Crystal  Symmetry  System  Functional  Result  experimental value
V₅Al  P3̄m1  -  time-dependent LDA  main peak position of the TDDFT energy-loss function 20.3 eV  -
Tl₃MoO₄(HSeO₃)·2H₂O  P1  -  r²SCAN+rVV10  V/N 14 Å^3/atom  -
lithium telluride (Li₂Te)  Fd3̄m  -  r2SCAN meta-GGA  E_form -0.9 eV per atom  Li2Te (Fm-3m): formation enthalpy -85 kcal/mol (298 K)
LiSc(CN₂)₂  C2/m  -  r2SCAN meta-GGA  V/N 11 Å^3/atom  -
NaBaCuO₃  Cmcm  -  r²SCAN+rVV10 with independent particles and HSE06's gap  electronic contribution to the relative permittivity at the independent-particle level 5.84; difference in optical absorption threshold between polarizations 0.10 eV; theoretical maximum solar cell efficiency for a film 500 nm thick 26.4 %; linear absorption coefficient at a wavelength of 589 nm 22.08 per μm  -
LuAgS₂  I4₁md  -  r2SCAN meta-GGA  theoretical minimum direct band gap 2.60 eV  -
Na₂MgPb  P6₃/mmc  -  r2SCAN meta-GGA  E_form -0.3 eV per atom  -
NaTaS2  P63/mmc  temperature: 300  Boltzmann equation in r²SCAN  direction-averaged lattice contribution to the thermal conductivity at 300 K from Boltzmann transport theory at the r2SCAN level 19.32 W/m-K  -
PdTe₅  P4/mmm  -  DFT (PBEsol)  total magnetic moment per atom 0.0 Bohr magnetons per atom  -
BaPbSi2O6  Cmcm  -  r2SCAN meta-GGA  V/N 16 Å^3/atom  volume 15.51 Å³/atom (296 K, diffraction)
calcium fluorosilicate (CaSiF₆)  R3̄  -  r²SCAN+rVV10  ε(0) 5  -
SrZnSb2  P4/nmm  -  DFT (PBEsol)  theoretical E_gap 0.0 eV  -
CsAuBr2Cl  I4/mmm  -  r²SCAN+rVV10  E_form -1.1 eV per atom  -
OsPS  P21/c  -  HSE06 hybrid DFT  theoretical minimum direct band gap 2.49 eV  -
ordered Zr₀.₅Ti₁.₅As  P4/mmm  -  r2SCAN meta-GGA  total magnetic moment per atom 0.0 Bohr magnetons per atom  -
CaAuZn  Pnma  -  r²SCAN+rVV10  total magnetic moment per atom 0.0 Bohr magnetons per atom  -
ZrBe₁₃  Fm3̄c  -  r²SCAN, from the optical spectrum  conduction-electron plasma energy 4.28 eV  -
GaAl₂N₃  Cmc2₁  -  HSE06 hybrid DFT  V/N 11 Å^3/atom  -
ZnPtF₆  R3̄  -  r2SCAN meta-GGA  calculated density 6.32 g/cm3; energy relative to competing phases -85 meV atom⁻¹; cohesive energy 3.51 eV per atom  density 6.31 g/cm³ (LiSbF6 type, powder)
Zr₂CHF  P3m1  -  r²SCAN+rVV10  spectral width of the hyperbolic region 0.81 eV; chroma 26; L* colour parameter 80; CIELAB a* -4; b* color value (+ yellow, − blue) 25; smallest principal plasma frequency ħω_p 0.45 eV  -
SrCuAs  P63/mmc  -  r²SCAN+rVV10  theoretical E_gap 0.1 eV  -
Sc₂AlN  P6₃/mmc  -  phonons alone in PBEsol, at 300 K  electron mean free path at 300 K 4.9 nm  -
KC8  Fmmm  -  r2SCAN meta-GGA  calculated density 2.00 g/cm3; energy relative to competing phases -15 meV atom⁻¹; cohesive energy 6.91 eV per atom; total DOS at the Fermi energy 0.21 per eV per atom  -
Ba₂PbCeO₆  R3̄  -  HSE06 hybrid DFT  theoretical E_gap 3.7 eV  -